Compound & Symmetry & System & measured & Theory & Remark & Result \\
\hline
CaCoSi$_{2}$O$_{6}$ pyroxene & - & - & - & PBEsol+DMFT at 600 K & - & relative DMFT spectral weight of the magnetic ions at the poorer gap edge (taken as 0 for no gap or a gap set by a wide band) 55 %; mean persistent Co moment (DMFT) 2.9 μB \\
MnAlSi & Fdd2, no. 43 & - & - & DFT (r2SCAN) & - & theoretical band gap E$_{g}$ 0.5 eV \\
Ca2Ni3F15 & P1 & - & - & r2SCAN+U & - & net spin moment 0.1 μB/atom \\
LaBiO$_{3}$ & Pnma, no. 62 & - & - & hybrid DFT (HSE06) & - & theoretical direct band gap 3.59 eV \\
Nb$_{7}$Sb & Im$\bar{3}$m, no. 229 & - & - & DFT (PBE) & - & theoretical band gap E$_{g}$ 0.0 eV \\
Cs$_{5}$At$_{4}$Cl & P4/m, no. 83 & no spin & - & r2SCAN+rVV10 & - & E$_{form}$ -1.7 eV/atom \\
CsZnAlF$_{6}$ & Imma, no. 74 & - & - & DFT (PBE) & - & theoretical direct band gap 5.00 eV \\
V$_{3}$O$_{5}$F & Pmn2$_{1}$, no. 31 & - & - & DFT (PBE) & - & E$_{form}$ -2.4 eV/atom \\
Ni6Ge2Si & P-62m & - & - & DFT (PBE) & - & net spin moment 0.0 μB/atom \\
BiHgF5 & P3m1 & - & - & hybrid DFT (HSE06) & - & theoretical direct band gap 3.52 eV; ρ$_{calc}$ 8.03 g cm⁻³ \\
TmWO$_{4}$Cl & P$\bar{1}$, no. 2 & - & - & hybrid DFT (HSE06) & - & E$_{form}$ -2.7 eV/atom \\
YCo$_{3}$Zn$_{2}$ & P6/mmm, no. 191 & double counting: fixed, kelvin: 600 & - & PBEsol+DMFT at 600 K with a fixed double counting, paramagnetic & - & band gap of the paramagnetic state from DMFT 0.0 eV; m*/m$_{band}$ (DMFT) 2.2; DMFT electronic specific heat coefficient per formula unit 73.1 mJ/(mol K²); largest dynamically screened local magnetic moment along a single axis in the paramagnetic phase (DMFT) 0.7 μB; max. local √⟨m_z²⟩ (DMFT) 1.52 μB \\
NaAuBr$_{4}$ & P$\bar{4}$2c, no. 112 & - & - & hybrid DFT (HSE06) & - & theoretical direct band gap 2.34 eV; ρ$_{calc}$ 4.11 g cm⁻³; energy above the lowest-energy combination of other phases 9 meV atom⁻¹ \\
Cs$_{2}$AgF$_{6}$ & I4/mmm, no. 139 & - & - & DFT (r2SCAN) & - & ρ$_{calc}$ 4.36 g cm⁻³; energy above the lowest-energy combination of other phases -36 meV atom⁻¹; atomization energy per atom 3.09 eV/atom \\
LuCuTe$_{2}$ & P2/m, no. 10 & - & - & PET-MAD, harmonic (on a structure that the potential relaxed and DFT didn't) & - & wavenumber of the lowest-lying q = 0 optical phonon computed with an ML potential (negative for an unstable mode) 47 cm-1; highest Γ-point phonon frequency without LO-TO splitting (machine-learning potential) 176 cm-1; lowest cell-doubling zone-boundary phonon frequency (MLIP, imaginary modes shown as negative) 16 cm-1; most negative phonon frequency (MLIP, 0 if no imaginary modes) 0 cm-1; highest phonon frequency from a machine-learned interatomic potential 187 cm-1; MLIP-predicted mean phonon wavenumber 105 cm-1 \\
(CNCl)2(C2Cl4) & C2/m & - & - & r2SCAN+D4 & - & net spin moment 0.0 μB/atom \\
2H-barium cobaltite & - & - & ordered moment = 0.53 μB (hexagonal, chains of face-sharing CoO6 octahedra, for Co, neutron powder diffraction) & DFT (r2SCAN) & the magnetic order is undecided & maximum on-site magnetic moment 0.77 μB; net magnetization 0.18 T; absolute DOS spin polarization at E$_{F}$ 100 %; ferromagnetic stabilization energy relative to the lowest competing magnetic order 2 meV per magnetic atom \\
SrMnO$_{3}$ (strontium manganite) & Pm$\bar{3}$m, no. 221 & double counting: following, kelvin: 600 & SrMnO3 (4H hexagonal perovskite, P63/mmc): band gap = 2.5 eV (film, UV-Vis transmission) & PBEsol+DMFT at 600 K, paramagnetic & - & DMFT band gap in the paramagnetic phase 1.5 eV; largest dynamically screened local magnetic moment along a single axis in the paramagnetic phase (DMFT) 2.9 μB; max. local √⟨m_z²⟩ (DMFT) 3.12 μB \\
Cd$_{3}$Zn$_{2}$Al$_{2}$Te$_{8}$ & F222, no. 22 & - & - & DFT (r2SCAN) & - & atomic volume 32 Å³ per atom \\
Sr$_{2}$NiIrO$_{5}$ & P4/mmm, no. 123 & no spin & - & DFT (r2SCAN) & - & E$_{form}$ -1.8 eV/atom \\
K4MgTe3O12 & Im-3m & - & - & DFT (r2SCAN) & - & net spin moment 0.0 μB/atom \\
CaGdMg$_{2}$ & Fm$\bar{3}$m, no. 225 & - & - & DFT (PBE) & - & maximum on-site magnetic moment 7.21 μB; net magnetization 0.00 T; absolute DOS spin polarization at E$_{F}$ 0.0 %; ferromagnetic stabilization energy relative to the lowest competing magnetic order -40 meV per magnetic atom \\
scheelite-type NaTcO4 & I41/a & - & - & DD-r2SCANH with spin-orbit coupling & - & theoretical band gap E$_{g}$ 5.8 eV \\
CsNbTeO$_{6}$ & Ima2, no. 46 & - & - & DFT (r2SCAN) & - & theoretical band gap E$_{g}$ 3.1 eV \\